* Si$_{7}$Ge$_{2}$Sn$_{5}$ [R3m, No. 160], at p = 3 GPa: evGW0@r²SCAN computed band gap E$_{g}$ 0.59 eV
* CrPt$_{2}$Al [P4/mmm, No. 123]: PET-OMat-S (machine-learned potential) bulk modulus K 167 GPa
* IrTi7 [Fm-3m]: PET-OMAD-S (machine-learned potential) cell volume per atom 15.9 Å^3/atom
* Ni$_{3}$Co$_{4}$Ga [P4/mmm, No. 123]: GGA-PBEsol formation energy per atom -0.07 eV/atom
* Tl$_{2}$GeClBr$_{3}$ [Immm, No. 71]: GGA-PBEsol (remark: without LO-TO splitting) top zone-centre optical mode 129 1/cm
* Zn$_{3}$Sb$_{2}$ [P$\bar{3}$m1, No. 164]: MACE-MPA-0 (machine-learned potential) bulk modulus K 46 GPa
* TiRh [Pmma]: r²SCAN mass per unit volume 8.508 g/cm³, mean NN distance 2.611 Å, cell length a 13.32 Å, b 2.962 Å, lattice parameter c 4.475 Å, average nearest-neighbor distance at the 12-coordinate Ti site 2.789 Å [expt.: TiRh (phase not stated): density 8.31 g/cm³]
* MgPt$_{8}$ [I4/mmm, No. 139]: GGA-PBEsol cell volume per atom 14.9 Å^3/atom
* CaFeNiSi$_{2}$ [C2, No. 5]: r²SCAN formation energy per atom -0.47 eV/atom
* MgS [P3m1, No. 156]: WC average electron effective mass 0.25 m0
* Hf$_{2}$Sc$_{4}$CuAu [Pmmm, No. 47]: BEEF-vdW D(E) averaged from about 0.2 eV below to about 0.2 eV above E$_{F}$ 1.105 states/eV per atom
* Sr2NaAuO4 [P4/mmm]: HSE06 mass per unit volume 6.429 g/cm³, mean NN distance 2.194 Å, cell length a 5.911 Å, lattice parameter c 3.395 Å, average nearest-neighbor distance at the 2-coordinate Na site 2.183 Å
* Co$_{2}$Pt$_{2}$NiAl [C2/m, No. 12], 120° spiral spin structure: vdW-DF2 total magnetic moment per atom 0.00 μB/atom
* ordered Ge$_{0.75}$Si$_{0.25}$ [P2$_{1}$/m, No. 11], (001) in-plane biaxial strain of +1%: HSE06 computed minimum direct band gap 0.512 eV
* LiVPO [Pmma]: PET-OMat-S (machine-learned potential) (remark: doubtful: it relaxed to a cell whose proportions differ from the given one's by over 8%) G$_{Hill}$ 23.77 GPa, isotropic Young's modulus in the Voigt–Reuss–Hill (VRH) scheme 63.59 GPa, highest Gamma-point phonon wavenumber of the calculated cell 595.7 1/cm, Poisson's ratio ν$_{H}$ in the Hill approximation 0.337, speed of sound (longitudinal, polycrystalline) 5.627 km s⁻¹, shear sound speed (polycrystalline) 2.788 km s⁻¹
* LaMnTiSi$_{2}$ [I$\bar{4}$m2, No. 119], same cell size and shape as LaMnTiGe$_{2}$: PBEsol+DMFT computed band gap E$_{g}$ 0.00 eV
* VW$_{5}$Sn$_{2}$ [P$\bar{4}$m2, No. 115]: revTPSS D(E) averaged from about 0.2 eV below to about 0.2 eV above E$_{F}$ 0.551 states/eV per atom
* WNb$_{3}$S$_{7}$Te [Pm, No. 6], at p = 1.5 GPa: HSE06 D(E) averaged from about 0.4 eV below to about 0.4 eV above E$_{F}$ 0.378 states/eV per atom
* TiCrP [P$\bar{6}$2m, No. 189], (0001) in-plane biaxial strain of +0.8%: LAK computed band gap E$_{g}$ 0.00 eV
* SrCaZnS3 [Cmcm]: HLE16 direction-averaged hole mass m$_{h}$ (harmonic mean) 1.139 m0
* AlGaPbBr$_{6}$ [R3, No. 146], uniaxially strained by +0.5% along [11$\bar{2}$0]: r²SCAN+D3(BJ) computed minimum direct band gap 3.193 eV
* V7Ir [I4/mmm]: HSE06 lowest zone-center optical phonon frequency (negative if imaginary) 131.6 1/cm
* D019 Fe$_{3}$Ga: GAM cell volume per atom 12.6 Å^3/atom [expt.: Fe3Ga (Pm-3m): volume 12.67 Å³/atom (diffraction)]
* C$_{16}$H$_{8}$N$_{2}$ [P$\bar{1}$, No. 2]: r²SCAN+D3(BJ) computed band gap E$_{g}$ 1.53 eV
* GaBAs$_{2}$ [Pmc2$_{1}$, No. 26]: r²SCAN formation energy per atom -0.13 eV/atom
* fcc Li: r²SCAN+D3(BJ) computed band gap E$_{g}$ 0.00 eV [expt.: Li (bcc, Im-3m): band gap 0 eV (a metal, no gap)]
* Ga$_{3}$AlBP$_{5}$ [R3m, No. 160]: r²SCANh computed band gap E$_{g}$ 1.58 eV
* CdInGaGeN$_{4}$ [I$\bar{4}$, No. 82], -3% [100] uniaxial strain, lateral dimensions fixed: HSE06 computed band gap E$_{g}$ 1.97 eV
* Al3BAs4 [R3m]: CAM-B3LYP computed minimum direct band gap 4.188 eV
* NbIrCo [P6$_{3}$/mmc, No. 194]: SevenNet-l3i5 (machine-learned potential) bulk modulus K 259 GPa
* NbCo4Ti5 [P4/mmm]: GGA-PBEsol reflectivity R(λ = 589 nm) 54.63 %, optical constant k at λ = 589 nm 3.229, refractive index at 193 nm 0.714
* Pd$_{2}$GaPb$_{3}$ [Fmm2, No. 42]: PET-OMAD-S (machine-learned potential) bulk modulus K 75 GPa